Simulation summary

ordered K$_2$AgAs$_{0.5}$P$_{0.5}$ in Amm2 by DFT-PBE → longitudinal sound speed in the polycrystalline material 3.251 km s⁻¹, polycrystalline shear wave velocity 1.780 km s⁻¹, Debye temperature Θ$_D$ from the average sound velocity 190.1 K
Ga$_9$InAl$_2$N$_{12}$ in P31m by GFN1-xTB (tight binding) → longitudinal sound speed in the polycrystalline material 5.531 km s⁻¹, polycrystalline shear wave velocity 3.064 km s⁻¹, Debye temperature Θ$_D$ from the average sound velocity 430.8 K
Sc2TaNbO8 in C2 by DFT-PBE → longitudinal sound speed in the polycrystalline material 6.063 km s⁻¹, polycrystalline shear wave velocity 2.992 km s⁻¹, Debye temperature Θ$_D$ from the average sound velocity 445.9 K
cubic aluminum monophosphide by DFT-PBEsol → longitudinal sound speed in the polycrystalline material 7.939 km s⁻¹, polycrystalline shear wave velocity 4.416 km s⁻¹, Debye temperature Θ$_D$ from the average sound velocity 535.2 K; vs measured: Debye temperature 687 K (300 K)
Ga$_3$PAsSb in Imm2 by DFT (LDA) → longitudinal sound speed in the polycrystalline material 4.935 km s⁻¹, polycrystalline shear wave velocity 2.848 km s⁻¹, Debye temperature Θ$_D$ from the average sound velocity 330.9 K
Pt$_3$NiY$_4$Sb$_4$ in P$\bar{4}$3m by r²SCAN+rVV10 → longitudinal sound speed in the polycrystalline material 4.511 km s⁻¹, polycrystalline shear wave velocity 2.496 km s⁻¹, Debye temperature Θ$_D$ from the average sound velocity 291.5 K
ordered In$_{0.75}$Ga$_{0.25}$Sb$_{0.25}$P$_{0.75}$ in R3m by DFT (LDA) → longitudinal sound speed in the polycrystalline material 4.592 km s⁻¹, polycrystalline shear wave velocity 2.491 km s⁻¹, Debye temperature Θ$_D$ from the average sound velocity 281.3 K
GaAl$_3$In$_2$N$_6$ in P1 by SevenNet-0 (machine-learned potential) → longitudinal sound speed in the polycrystalline material 7.429 km s⁻¹, polycrystalline shear wave velocity 4.084 km s⁻¹, Debye temperature Θ$_D$ from the average sound velocity 586.4 K
germanium (Ge) by PET-OMat-S (machine-learned potential) → longitudinal sound speed in the polycrystalline material 4.710 km s⁻¹, polycrystalline shear wave velocity 2.890 km s⁻¹, Debye temperature Θ$_D$ from the average sound velocity 329.3 K; vs measured: longitudinal speed of sound 5400 m/s, transverse speed of sound 3.207 km/s (cubic, 0 K), Debye temperature 360 K (3-layer polytype, calorimetric, fitted where Cm = half of 3R)
half-Heusler PtScSb by MACE-MPA-0 (machine-learned potential) → longitudinal sound speed in the polycrystalline material 4.413 km s⁻¹, polycrystalline shear wave velocity 2.323 km s⁻¹, Debye temperature Θ$_D$ from the average sound velocity 277.7 K
diamond cubic Si in Fd-3m by DFT-PBEsol → longitudinal sound speed in the polycrystalline material 8.702 km s⁻¹, polycrystalline shear wave velocity 5.150 km s⁻¹, Debye temperature Θ$_D$ from the average sound velocity 624.9 K; vs measured: longitudinal speed of sound 8.95 km/s (298 K, isotropic average from elastic moduli), transverse speed of sound 5.34 km/s, Debye temperature 647 K
Al6SbP2As3 in P31m by PET-MAD-S 1.6 (machine-learned potential) → longitudinal sound speed in the polycrystalline material 5.964 km s⁻¹, polycrystalline shear wave velocity 3.416 km s⁻¹, Debye temperature Θ$_D$ from the average sound velocity 396.8 K
zincblende Si$_{0.5}$Ge$_{0.5}$ by revPBE → longitudinal sound speed in the polycrystalline material 6.439 km s⁻¹, polycrystalline shear wave velocity 3.975 km s⁻¹, Debye temperature Θ$_D$ from the average sound velocity 460.3 K
galena (PbS) in Fm-3m by DFT-PBE → longitudinal sound speed in the polycrystalline material 3.542 km s⁻¹, polycrystalline shear wave velocity 2.011 km s⁻¹, Debye temperature Θ$_D$ from the average sound velocity 221.4 K; vs measured: longitudinal speed of sound 3460 m/s (NaCl type), transverse speed of sound 1900 m/s (300 K, ultrasonic pulse-echo), Debye temperature 227 K (cubic, single crystal)
Ga$_5$AlPAs$_2$Sb$_3$ in Pm by PET-OMat-S (machine-learned potential) → longitudinal sound speed in the polycrystalline material 4.479 km s⁻¹, polycrystalline shear wave velocity 2.628 km s⁻¹, Debye temperature Θ$_D$ from the average sound velocity 291.8 K
cubic boron antimonide by DFT-PBEsol → longitudinal sound speed in the polycrystalline material 5.994 km s⁻¹, polycrystalline shear wave velocity 3.753 km s⁻¹, Debye temperature Θ$_D$ from the average sound velocity 471.1 K
Y2ScAlO6 in R3 by DFT-PBEsol → longitudinal sound speed in the polycrystalline material 7.439 km s⁻¹, polycrystalline shear wave velocity 3.860 km s⁻¹, Debye temperature Θ$_D$ from the average sound velocity 562.2 K
cubic BaSnO3 in Pm-3m by DFT-PBEsol → longitudinal sound speed in the polycrystalline material 6.274 km s⁻¹, polycrystalline shear wave velocity 3.697 km s⁻¹, Debye temperature Θ$_D$ from the average sound velocity 505.8 K; vs measured: longitudinal speed of sound 6.37 km/s (at 95% of full density, at room temperature, by ultrasonic pulse-echo, on a polycrystal), transverse speed of sound 3333 m/s (cubic perovskite), Debye temperature 522 K (cubic, ceramic, from elastic constants, about 95% dense, ultrasonic pulse-echo)
rocksalt barium monosulfide in Fm$\bar{3}$m by DFT-PBE → longitudinal sound speed in the polycrystalline material 4.194 km s⁻¹, polycrystalline shear wave velocity 2.403 km s⁻¹, Debye temperature Θ$_D$ from the average sound velocity 247.3 K
Ga$_2$In$_3$AlN$_6$ in P1 by MACE-MPA-0+D3(BJ) (machine-learned potential) → longitudinal sound speed in the polycrystalline material 6.058 km s⁻¹, polycrystalline shear wave velocity 3.306 km s⁻¹, Debye temperature Θ$_D$ from the average sound velocity 465.0 K
Cu$_3$CdTh$_8$ in P422 by DFT-PBEsol → longitudinal sound speed in the polycrystalline material 3.225 km s⁻¹, polycrystalline shear wave velocity 1.648 km s⁻¹, Debye temperature Θ$_D$ from the average sound velocity 187.2 K
gallium(III) antimonide (GaSb) by PET-OMAD-S (machine-learned potential) → longitudinal sound speed in the polycrystalline material 3.851 km s⁻¹, polycrystalline shear wave velocity 2.161 km s⁻¹, Debye temperature Θ$_D$ from the average sound velocity 234.4 K; vs measured: longitudinal speed of sound 4.26 km/s (298 K), transverse speed of sound 2.52 km/s, Debye temperature 266 K (zincblende, 300 K)
zinc-blende GaAs in F-43m by MACE-MPA-0 (machine-learned potential) → longitudinal sound speed in the polycrystalline material 4.629 km s⁻¹, polycrystalline shear wave velocity 2.556 km s⁻¹, Debye temperature Θ$_D$ from the average sound velocity 295.5 K; vs measured: longitudinal speed of sound 5.2 km/s (cubic), transverse speed of sound 3.35 km/s (300 K), Debye temperature 345 K (zincblende, 0 K, from elastic constants)
Al$_3$In$_3$AsP$_5$ in Cm by PET-OMAD-S (machine-learned potential) → longitudinal sound speed in the polycrystalline material 5.438 km s⁻¹, polycrystalline shear wave velocity 2.935 km s⁻¹, Debye temperature Θ$_D$ from the average sound velocity 342.0 K